DFT results

1. AcF2I in P-3m1: MACE-MPA-0+D3(BJ) (machine-learned potential) (remark: without LO-TO splitting) highest optical phonon frequency at Γ 332 cm⁻¹
2. Ga4InP3Sb2 in R3m, No. 160: PET-OMAD-S+D3(BJ) (machine-learned potential) (remark: without LO-TO splitting) highest optical phonon frequency at Γ 364 cm⁻¹
3. rock-salt tin(II) selenide in Fm-3m, No. 225, -1.2% uniaxial strain along [110]: PET-OMAD-S (machine-learned potential) (remark: without LO-TO splitting) highest optical phonon frequency at Γ 39 cm⁻¹
4. GaCuRhTi in F-43m, No. 216: r2SCAN (remark: without LO-TO splitting) highest optical phonon frequency at Γ 244 cm⁻¹
5. half-Heusler PtMgSb, -0.5% biaxial strain in the (110) plane: PBEsol (remark: without LO-TO splitting) highest optical phonon frequency at Γ 245 cm⁻¹
6. Rb2PoCl6 in I4/m, No. 87: SG4 (remark: without LO-TO splitting) highest optical phonon frequency at Γ 281 cm⁻¹
7. RbY2AgS4 in P-6m2: LDA (remark: without LO-TO splitting) highest optical phonon frequency at Γ 323 cm⁻¹
8. RuCrTa2 in P4/mmm, No. 123: BLYP (remark: without LO-TO splitting) highest optical phonon frequency at Γ 273 cm⁻¹
9. Ni2AgGa2 in P-3m1: PBEsol (remark: without LO-TO splitting) highest optical phonon frequency at Γ 268 cm⁻¹
10. 1T-hafnium(IV) selenide in P-3m1, No. 164, +1.5% shear strain between [1-100] and [0001]: rVV10 (remark: without LO-TO splitting) highest optical phonon frequency at Γ 206 cm⁻¹
11. BiAuS2 in R-3m, No. 166, +1.5% biaxial strain in the (0001) plane: PET-OMat-S (machine-learned potential) (remark: without LO-TO splitting) highest optical phonon frequency at Γ 371 cm⁻¹
12. Hg5MgSe4Te2 in P31m, No. 157: PET-OMat-S+D3(BJ) (machine-learned potential) (remark: without LO-TO splitting) highest optical phonon frequency at Γ 264 cm⁻¹
13. SiSe2 in Ibam, at 8 GPa: LDA (remark: without LO-TO splitting) highest optical phonon frequency at Γ 511 cm⁻¹; vs measured: SiSe2 (bulk chain structure of edge-sharing tetrahedra, Ibam) at ambient pressure: highest zone-centre phonon = 515 cm⁻¹ (Raman)
14. Ag2GeSeTe in P21/m, No. 11: r2SCAN (remark: without LO-TO splitting) highest optical phonon frequency at Γ 226 cm⁻¹
15. Al2Cs2P2S in C2/m, No. 12, +1% biaxial strain in the (001) plane: HSE06 (remark: without LO-TO splitting) highest optical phonon frequency at Γ 429 cm⁻¹
16. CsIn4Br5 in I4/m: r2SCAN (remark: without LO-TO splitting) highest optical phonon frequency at Γ 123 cm⁻¹
17. K2Li4BiSb in Pmm2, -1.5% uniaxial strain along [001]: HSE06 (remark: without LO-TO splitting) highest optical phonon frequency at Γ 393 cm⁻¹
18. RbKAuAs in P21/m, -0.75% biaxial strain in the (010) plane: PBEsol (remark: without LO-TO splitting) highest optical phonon frequency at Γ 213 cm⁻¹
19. Ag2Cs3Cl in P4/mmm, No. 123: rev-vdW-DF2 (remark: without LO-TO splitting) highest optical phonon frequency at Γ 113 cm⁻¹
20. Ce2N2Te in P-3m1: HSE06 (remark: without LO-TO splitting) highest optical phonon frequency at Γ 490 cm⁻¹
21. PdTa2 in P4/nmm, No. 129: r2SCAN (remark: without LO-TO splitting) highest optical phonon frequency at Γ 191 cm⁻¹
22. C3GeSi6 in R3m, No. 160: GFN1-xTB (tight binding) (remark: without LO-TO splitting) highest optical phonon frequency at Γ 709 cm⁻¹
23. Cu2PtLa in R3m, No. 160: PET-OMat-S (machine-learned potential) (remark: without LO-TO splitting) highest optical phonon frequency at Γ 209 cm⁻¹
24. Ir2Zr2La in I4/mmm, No. 139: HSE06 (remark: without LO-TO splitting) highest optical phonon frequency at Γ 227 cm⁻¹